1. RaZnC2O6 (R-3): DFT-HSE06 calculated E_g (direct) 5.30 eV, calculated band gap with SOC 5.22 eV
2. Y2VO5 (C2/c): DFT-HSE06 calculated E_g (direct) 2.78 eV, ρ 4.55 g/cm3, ΔE vs. competing phases 50 meV per atom
3. Ta2NiBa3O9 (P-3m1): DFT-HSE06 calculated E_g (direct) 5.10 eV
4. Sc(OH)3 (R-3): DFT-HSE06 calculated E_g (direct) 7.23 eV, ρ 2.61 g/cm3, ΔE vs. competing phases 5 meV per atom; vs experimental value: Sc(OH)3 (Im-3): density = 2.65 g/cm³
5. BaGd2O4 (Pnma): DFT-HSE06 calculated E_g (direct) 4.68 eV
6. Rb2LiGaF6 (R-3m): DFT-HSE06 calculated E_g (direct) 9.02 eV
7. Cr3AlMn2S8 (R-3m): DFT-HSE06 calculated E_g (direct) 2.48 eV
8. PdCeSb (P63/mmc): DFT-r2SCAN calculated E_g (direct) 0.07 eV, calculated band gap with SOC 0.00 eV
9. monoclinic ZnAs2: DFT-HSE06 calculated E_g (direct) 0.90 eV, calculated band gap with SOC 0.89 eV, ρ 5.04 g/cm3, ΔE vs. competing phases -89 meV per atom; vs experimental value: band gap = 1.05 eV (a direct gap, at an unstated temperature, from exciton absorption spectra), band gap = 0.92 eV, density = 4.94 g/cm³ (monoclinic)
10. Ga2BaO3S (Imm2): DFT-r2SCAN calculated E_g (direct) 3.61 eV
11. GaInAg2S4 (I-4): DFT-HSE06 calculated E_g (direct) 1.85 eV, calculated band gap with SOC 1.84 eV, ρ 4.72 g/cm3, ΔE vs. competing phases 0 meV per atom
12. WLuN3 (C2/c): DFT-HSE06 calculated E_g (direct) 3.30 eV
13. YAlSe3 (Pm): DFT-HSE06 calculated E_g (direct) 2.56 eV, calculated band gap with SOC 2.42 eV
14. Nd2TeS2 (P-3m1): DFT-HSE06 (remark: 4f levels left out) calculated E_g (direct) 2.78 eV, calculated band gap with SOC 2.27 eV
15. BeCdSe2 (Pna21): DFT-HSE06 calculated E_g (direct) 2.82 eV, calculated band gap with SOC 2.69 eV
16. Ca4N2S (Pnma): DFT-HSE06 calculated E_g (direct) 3.01 eV